At the LDA level, Ti6ZnGa (Pm-3) (+4.5% biaxial strain in the (001) plane) shows an average DOS within approximately ±0.2 eV of the Fermi level of 1.101 states/eV per atom.
At the HSE06 level, Mg3ZnS4 (P-43m) shows a calculated energy band gap of 4.12 eV.
According to HSE06, Fe4Pt3Pd (C2/m) has an average DOS within approximately ±0.2 eV of the Fermi level of 0.377 states/eV per atom, a spin polarization P close to the Fermi level of -48.71 % and a largest atomic spin magnetic moment of 3.455 μ_B.
At the MS1 level, CoIr2In3 (P-3m1) shows a net magnetic moment μ of 0.25 μ_B/atom.
According to SevenNet-0 (machine-learned potential), Mo8Ru (I4/mmm) has a C44 of 24.55 GPa, a Poisson's ratio from the Hill-averaged bulk and shear moduli of 0.450, an aggregate compressional wave velocity VP of 5.356 km/s, a transverse wave speed cT in a polycrystalline solid of 1.620 km/s and an elastic Debye temperature θD of 219.5 K.
At the HSE06 level, IrNiZn6 (Pmm2) shows a calculated energy band gap of 0.00 eV.
At the r2SCAN level, BaCaAl4Se4Te4 (C222) shows a length of lattice vector a of 6.514 Å, a lattice parameter b of 11.66 Å, a unit-cell edge length c of 11.46 Å, a mass per unit volume of 4.241 g/cm³, a nearest-neighbor distance averaged over all atoms of 2.601 Å and a d_min(Al–first shell) of 2.387 Å.
At the r2SCAN+rVV10 level, Mo2VSe2Te4 (P3m1) (+2% isotropic strain within the (0001) plane) shows a length of lattice vector a of 3.552 Å, a unit-cell edge length c of 20.76 Å, a mass per unit volume of 6.672 g/cm³, a nearest-neighbor distance averaged over all atoms of 2.667 Å, a d_min(Mo–first shell) of 2.719 Å and a longest Mo–X distance (X = first-shell neighbor) of 2.727 Å.
At the BEEF-vdW level, CCl3F3Si (C2/m) (remark: doubtful: it includes the strain energy of another functional's geometry) shows a formation enthalpy of -1.48 eV atom⁻¹.
According to r2SCAN, MoW6Al (P4/mmm) has a mass per unit volume of 16.15 g/cm³, a nearest-neighbor distance averaged over all atoms of 2.727 Å, a length of lattice vector a of 4.443 Å, a unit-cell edge length c of 6.388 Å and an average nearest-neighbor distance at the 8-coordinate Mo site of 2.718 Å.
At the PET-MAD-S 1.6+D3(BJ) (machine-learned potential) level, CuIn3P2Te2 (P-4m2) shows a C44 of 34.28 GPa, a Poisson's ratio from the Hill-averaged bulk and shear moduli of 0.316, an aggregate compressional wave velocity VP of 4.054 km/s, a transverse wave speed cT in a polycrystalline solid of 2.103 km/s and an elastic Debye temperature θD of 232.4 K.
According to HSE06, Cd3Hg2ZnTe6 (Cm) has a calculated Eg^dir of 0.983 eV.
At the LDA level, MoTlCl6 (Fm-3m) (remark: doubtful: it includes the strain energy of another functional's geometry) shows a formation enthalpy of -0.92 eV atom⁻¹.
According to PBEsol, Ti4TaCrSi4 (P3m1) has a mass per unit volume of 5.415 g/cm³, a nearest-neighbor distance averaged over all atoms of 2.439 Å, a length of lattice vector a of 3.294 Å, a unit-cell edge length c of 17.52 Å and an average nearest-neighbor distance at the 6-coordinate Si site of 2.480 Å.
At the PET-OMat-S (machine-learned potential) level, HgPbZn2Te4 (C2/m) shows a mean atomic volume of 28.0 Å³ per atom.
According to SevenNet-l3i5 (machine-learned potential), NbCo6Cu5 (Cmmm) (remark: without LO-TO splitting) has a highest Γ-point phonon frequency of 300 cm-1.
At the PBEsol level, MnPt2Li (Fm-3m) (remark: not the ground state) shows a formation enthalpy of -0.41 eV atom⁻¹.
At the PBEsol level, Pd4AgAu2 (C2) (ordered, space group C2) shows a mean atomic volume of 15.5 Å³ per atom.
At the BEEF-vdW level, LaY3Ag2 (P4/mmm) (+1.2% [110] uniaxial strain) shows a mean atomic volume of 28.2 Å³ per atom.
At the SCAN+rVV10 level, Cs2LaYO4 (P2/m) shows a calculated energy band gap of 2.66 eV.
According to r2SCAN, Pd3Pt2Ni3 (R3m) (under 8 GPa) has a mean atomic volume of 13.3 Å³ per atom.
At the HSE12 level, TaNbRh6 (P4/mmm) shows an average DOS within approximately ±0.2 eV of the Fermi level of 0.288 states/eV per atom.
According to PBEsol, TiTaNiGa5 (P4/mmm) (on the lattice of TiTaNiAl5) has a net magnetic moment μ of 0.10 μ_B/atom.
According to MS2, stannite-type CZGSe (under 1 GPa) (remark: doubtful: the gap is so narrow that the bands may be crossed or inverted) has a calculated Eg^dir of 0.069 eV. In the lab, Cu2ZnGeSe4 (I-4) at ambient pressure shows a band gap of 1.38 eV (powder, diffuse reflectance).
At the PBEsol level, TiCoIrAl (P4_222) (with the lattice vectors of TiCoNiAl) shows a C13 of 269.3 GPa, a C33 of 336.3 GPa, a C44 of 147.5 GPa, a largest atomic spin magnetic moment of 0.713 μ_B, a Poisson's ratio from the Hill-averaged bulk and shear moduli of 0.360 and an aggregate compressional wave velocity VP of 6.059 km/s.
According to MACE-MPA-0 (machine-learned potential), Ge2Bi2S5 (Cm) (remark: without LO-TO splitting) has a highest Γ-point phonon frequency of 245 cm-1.
At the optPBE-vdW level, FeV2S6 (C2/m) (+1% [010] uniaxial strain) shows an average DOS within approximately ±0.2 eV of the Fermi level of 0.404 states/eV per atom.
At the AK13 level, CsTl2NbSe4 (I-42m) (with the lattice vectors of CsTl2NbS4) shows a calculated Eg^dir of 2.350 eV.
At the PBEsol level, calcium selenate (I4_1/a) shows a calculated energy band gap of 3.48 eV.
At the HSE06 level, UCuGa (P6_3/mmc) shows a formation enthalpy of -0.28 eV atom⁻¹.
According to HSEsol, Ba2CoB2O6 (R-3m) (+3.6% isotropic strain within the (0001) plane) has a largest atomic spin magnetic moment of 2.744 μ_B.
According to r2SCAN, La5CoSn (P4/mmm) (-2.4% biaxial strain in the (001) plane) has a mean atomic volume of 29.0 Å³ per atom.